Simulation summary

When tetragonal CsScNb<sub>2</sub>O<sub>7</sub> in #123 is calculated with DFT (PBEsol), the mean atomic volume is 15 A^3/atom. We ran DFT (PBEsol) on Ni and found that its mean atomic volume is 10 A^3/atom. As measured, it has a volume of 10.94 Å³/atom (diffraction). We ran PBE+U on tetragonal FeMnVO<sub>6</sub> in #102 and found that its mean atomic volume is 10 A^3/atom. We ran MACE-MPA-0 (machine-learned potential) on cubic Ti<sub>6</sub>IrCu in #200 and found that its mean atomic volume is 15 A^3/atom.